First-principles data

[PET-OMat-S (machine-learned potential)] monoclinic potassium tetrachloroaurate (#14), neutral potassium self-interstitial, vs. pure elements, 24 atoms/cell: ΔE_f = -2.97 eV
[PET-OMat-S (machine-learned potential)] orthorhombic Ti3Ir (#71): cell volume per atom = 15.8 Å³/atom [experiment: Ti3Ir (Pm-3n): volume 15.64 Å³/atom (diffraction)]
[DFT-PBEsol] Cu8In3Sn (Cm), neutral Cu vacancy (site 4 of 4), 36-atom cell: average outward displacement of the defect's nearest neighbors = -0.028 Å, maximum displacement of a host atom from its unrelaxed position = 0.071 Å
[DFT-PBEsol] tetragonal MnRu5Ga4 (#123): magnetic moment per atom = 0.22 Bohr magnetons per atom
[DFT-HSE06] monoclinic NaPSe3 (#12), (010) facet, thickness t = 15.3 Å: mean nearest-neighbour distance = 2.329 Å, vertical distance between the film's topmost and bottommost nuclei = 15.53 Å, shortest nearest-neighbor distance = 2.109 Å
[optB86b-vdW] BaAuNiSn2, film, in (100) orientation,, slab thickness of about 9 Å, indexed in the ordered cell, Sn atoms nearest the surface replaced with In: WF = 3.65 eV
[DFT-PBEsol] tetragonal ordered CoGe0.2Si0.8 (#83): frequency of the lowest Γ-point optical mode (negative values denote imaginary frequencies) = 89.56 1/cm
[optB88-vdW] trigonal Hf4SSe6Te (#156), neutral missing selenium atom (site 1 of 6), 36 atoms/cell: near-Fermi-level density of states (DOS, window half-width ≈ 0.4 eV) = 0.316 states/eV per atom
[DFT-PBEsol] tetragonal Au14ZnIn (#123), palladium substituting for gold (site 2 of 5), 1-in-28 replacement: substitution energy = -0.26 eV
[HSE06+D3(BJ)] FeCl3 (P1), Te substituting for Cl (site 3 of 6), 1 in 24 (remark: doubtful): calculated largest spacing between adjacent energy levels near the Fermi level = 1.016 eV
[DFT-PBEsol] Sc3ZnAl3Ge2 (P-62m): C33 = 166.4 GPa, C44 = 70.90 GPa, ν_VRH = 0.240, longitudinal wave speed c_L in a polycrystal = 6.202 km/s, polycrystalline shear wave velocity = 3.628 km/s, θ_D from the mean sound velocity = 463.5 K
[MN15-L] orthorhombic LiSc2NbN4 (#42), phosphorus substituting for nitrogen (next to 1 Li, 1 Nb and 4 Sc), 1-in-16 replacement: calculated largest spacing between adjacent energy levels near the Fermi level = 1.250 eV, calculated highest occupied to lowest unoccupied eigenvalue gap = 1.250 eV
[DFT-r2SCAN] monoclinic TiCu3O4 (#8), (010) facet, thickness t = 7.3 Å: near-Fermi-level density of states (DOS, window half-width ≈ 0.2 eV) = 0.467 states/eV per atom
[DFT-HSE06] monoclinic H6AlO4I (#15): calculated largest spacing between adjacent energy levels near the Fermi level = 5.454 eV, calculated highest occupied to lowest unoccupied eigenvalue gap = 5.454 eV
[DFT-PBEsol] monoclinic Mn2Fe3Ni2 (#12) (remark: not the ground state; doubtful): formation energy = 0.03 eV/atom
[OFR2] Ta2Au (Fmmm): near-Fermi-level density of states (DOS, window half-width ≈ 0.4 eV) = 0.650 states/eV per atom